Computed values

compound; symmetry; system; method; atomic volume [Å³ per atom]; observed
Cd4S3Se; Pm; -; GGA-PBEsol; 26; -
TlGeI3; R3m; -0.8% uniaxial strain along [0001]; r²SCAN; 43; -
rock-salt LaAs; Fm-3m; +1.5% uniaxial strain along [110]; PBE+D3(BJ); 29; unstrained LaAs (Fm-3m): volume 28.72 Å³/atom (diffraction)
WMoSe4; P-3m1; at 6 GPa; rev-vdW-DF2; 19; -